In experiments on CdS (F-43m) at ambient pressure, the volume is 24.81 Å³/atom (diffraction). At the PBE level, zinc blende CdS in F-43m (4 GPa) shows a V/N of 24.5 Å3/atom.
When unstrained SnS (orthorhombic layered, Pnma) is measured, the smallest direct gap is 1.33 eV (single crystal, 300 K, spectroscopic ellipsometry). According to PBE0@PBE, β-SnS in Cmcm (uniaxial strain ∥ [001]: +1.6%, transverse dimensions constant) (remark: doubtful) has a computed minimum direct band gap of 2.003 eV.
At the PBEsol level, orthorhombic ordered Ge0.375Si0.625 in Amm2 (+1% (100) biaxial strain) (remark: doubtful: the gap is so narrow that the bands may be inverted) shows an average electron effective mass of 0.39 m_0.
According to LDA, rhombohedral Ga5AlN6 in R3 has a harmonic mean of the directional hole effective masses of 0.480 m_0.
At the PET-OMat-S (machine-learned potential) level, trigonal ordered AlP0.5As0.5 in P3m1 ([11-20] axis strained uniaxially by +0.5%) shows an E(ε) − E(0) of 0.180 meV/atom and an axial stress under uniaxial loading (tensile positive) of 0.538 GPa.
According to optB88-vdW, cubic MoRu2Al in Fm-3m has an E_form of -0.30 eV atom⁻¹.
According to PBE, antiperovskite Co3ZnN has a magnetic moment of 0.58 μB/atom.
According to EAM (force field), rhombohedral PtFeNi2 in R3m has a bulk elastic modulus of 168 GPa.
According to PBEsol, GeSi2N4 in P21/m (-1.5% biaxial strain in the (001) plane) has a largest Ge–ligand distance in the first coordination shell of 1.841 Å and a lattice strain Δd/d0 of the (001) planes of 1.126 %.
At the LDA level, rhombohedral IrCu2Al in R3m (same cell size and shape as AgCu2Al) shows a density of states within about 0.2 eV of the Fermi energy of 0.510 states/eV per atom.
According to PBE, rhombohedral Ge2SiN4 in R3m (+1.5% equibiaxial strain in (0001), other strain components zero) has an avg. NN distance rNN of 1.900 Å, a min. Si–1NN distance of 1.805 Å and a largest Si–ligand distance in the first coordination shell of 1.975 Å.
According to PBE, tetragonal Ba2ZrPbO6 in P4/mmm has an average electron effective mass of 0.19 m_0.
According to CHGNet 0.3.0 (machine-learned potential), monoclinic MoNbAl4 in P2 (2.5 GPa) has a V/N of 15.5 Å3/atom.
Measurements on GaAlO3 (alloy, R-3c) find a band gap of 6.45 eV (film, XPS energy-loss onset). At the HSE06@PBE level, rhombohedral GaAlO3 in R-3 ([0001] axis strained uniaxially by -1.2%) shows a computed minimum direct band gap of 5.559 eV.
At the LDA level, rock salt ScSb shows a density of states within about 0.2 eV of the Fermi energy of 0.179 states/eV per atom and a mean Fermi velocity ⟨vF⟩ of 7.047 10⁵ m/s.
In the lab, GdTl3 (Pm-3m) shows a = 4.696 Å (AuCu3 type, X-ray diffraction). According to PBE, cubic GdTl3 in Pm-3m has a density ρ of 11.52 g/cc, an avg. NN distance rNN of 3.399 Å, a unit-cell edge length a of 4.806 Å and an average of the 12 shortest interatomic distances from the Gd site of 3.399 Å.
According to HSE06@PBE, a 2D form of Pb3ICl5 (remark: doubtful) has an ionization potential (IP) of 7.51 eV.
Experimentally, unstrained BAsO4 (I-4) has a volume of 11.26 Å³/atom (diffraction). At the PBE+D3(BJ) level, cristobalite-type BAsO4 (+1.5% (001) biaxial strain) shows a V/N of 11.7 Å3/atom.
According to PBEsol, TaNb2C3 in P2/m (on the lattice of TaNb2N3) has a density of states within about 0.4 eV of the Fermi energy of 0.326 states/eV per atom.
Experiment gives unstrained AlSb (F-43m) a band gap of 1.58 eV (indirect). According to r2SCAN+rVV10, zinc blende AlSb (-1.5% (001) biaxial strain) has a computed band-gap energy of 1.29 eV.
At the PBE level, tetragonal RuNi in P4/mmm (same cell size and shape as RuIr) shows a lowest optical phonon frequency at Γ (imaginary shown as negative) of 133.5 cm⁻¹.
According to r2SCAN, a sheet of ZrSnS4 has an electron affinity χ of 6.24 eV.
According to PBE, CoAg in R-3m has a V/N of 14.6 Å3/atom.
According to MACE-MPA-0 (machine-learned potential), trigonal Al3NPAs in P3m1 (-1% (0001) biaxial strain) has an E(ε) − E(0) of 1.714 meV/atom and an average of the two in-plane principal stresses (tension taken as positive) of -1.560 GPa.